Simulation summary

* WRuO5 (Amm2, no. 38): MACE-MPA-0 (machine-learned potential) (remark: without LO-TO splitting) highest-frequency Γ mode without LO–TO splitting 795 cm⁻¹
* In3ZnBa (I4mm, no. 107): DFT (PBEsol) (remark: without LO-TO splitting) highest-frequency Γ mode without LO–TO splitting 176 cm⁻¹
* PtTe2 (P-3m1): DFT (PBEsol) (remark: without LO-TO splitting) highest-frequency Γ mode without LO–TO splitting 170 cm⁻¹
* PbGeSi8 (R3m, no. 160): DFT (r2SCAN) (remark: without LO-TO splitting) highest-frequency Γ mode without LO–TO splitting 492 cm⁻¹
* ordered NbAs0.25P0.75 (C2, no. 5), biaxially strained by -0.75% in the (001) plane: PET-OMat-S (machine-learned potential) (remark: without LO-TO splitting) highest-frequency Γ mode without LO–TO splitting 389 cm⁻¹
* Sn2Co2Ni (P-6m2, no. 187): hybrid DFT (HSE06) (remark: not the ground state; doubtful: the run may have ended in a false, metastable or unconverged electronic or spin state; without LO-TO splitting) highest-frequency Γ mode without LO–TO splitting 244 cm⁻¹
* MgAl2SnO6 (R3), +1.5% biaxial strain in the (0001) plane, other dimensions held: DFT (r2SCAN) (remark: without LO-TO splitting) highest-frequency Γ mode without LO–TO splitting 685 cm⁻¹
* W2ZrS5Se (Cm, no. 8): r²SCAN+rVV10 (remark: without LO-TO splitting) highest-frequency Γ mode without LO–TO splitting 429 cm⁻¹
* V4GaGe (P4/mmm): SevenNet-l3i5 (machine-learned potential) (remark: without LO-TO splitting) highest-frequency Γ mode without LO–TO splitting 295 cm⁻¹
* zircon-type VScO4 (I41/amd, no. 141), P = 4 GPa: HISS (remark: without LO-TO splitting) highest-frequency Γ mode without LO–TO splitting 1016 cm⁻¹ [expt.: VScO4 (I41/amd) at ambient pressure: highest zone-centre phonon = 914.2 cm⁻¹ (powder, Raman)]
* ZnAl4As4S (R3m), +2.4% biaxial strain in the (0001) plane, other dimensions held: DFT (r2SCAN) (remark: without LO-TO splitting) highest-frequency Γ mode without LO–TO splitting 438 cm⁻¹
* Cd2OSe (Pnma, no. 62): DFT (PBEsol) (remark: without LO-TO splitting) highest-frequency Γ mode without LO–TO splitting 477 cm⁻¹
* AlBiO2S (P4mm, no. 99): DFT (r2SCAN) (remark: without LO-TO splitting) highest-frequency Γ mode without LO–TO splitting 574 cm⁻¹
* CaInN (P4/nmm): DFT (r2SCAN) (remark: without LO-TO splitting) highest-frequency Γ mode without LO–TO splitting 644 cm⁻¹
* W4Se5STe2 (P1, no. 1): MACE-MPA-0+D3(BJ) (machine-learned potential) (remark: without LO-TO splitting) highest-frequency Γ mode without LO–TO splitting 354 cm⁻¹
* AlIn4N4As (Imm2, no. 44): SevenNet-l3i5 (machine-learned potential) (remark: without LO-TO splitting) highest-frequency Γ mode without LO–TO splitting 570 cm⁻¹
* Pb3Sn2Se2Te3 (R3m, no. 160), -2.4% axial strain along [1-100] at fixed cross-section: DFT (r2SCAN) (remark: without LO-TO splitting) highest-frequency Γ mode without LO–TO splitting 146 cm⁻¹
* PbGe3 (I-42d): DFT (r2SCAN) (remark: without LO-TO splitting) highest-frequency Γ mode without LO–TO splitting 264 cm⁻¹
* Pt2ZrSr (P4/mmm, no. 123): DFT (PBEsol) (remark: without LO-TO splitting) highest-frequency Γ mode without LO–TO splitting 193 cm⁻¹
* K4ZnSb2 (R-3m), -1% biaxial strain in the (10-10) plane: DFT (r2SCAN) (remark: without LO-TO splitting) highest-frequency Γ mode without LO–TO splitting 289 cm⁻¹
* ScLaInSn (F-43m): DFT (PBEsol) (remark: without LO-TO splitting) highest-frequency Γ mode without LO–TO splitting 142 cm⁻¹
* CdAg2SiSe4 (I-42m, no. 121): DFT (LDA) (remark: without LO-TO splitting) highest-frequency Γ mode without LO–TO splitting 406 cm⁻¹
* BiAuS2 (R-3m, no. 166), biaxially strained by -0.75% in the (0001) plane: PET-OMat-S (machine-learned potential) (remark: without LO-TO splitting) highest-frequency Γ mode without LO–TO splitting 375 cm⁻¹
* Pt5V (Cmmm, no. 65), lattice fixed to that of TiPt5: DFT (PBEsol) (remark: without LO-TO splitting) highest-frequency Γ mode without LO–TO splitting 210 cm⁻¹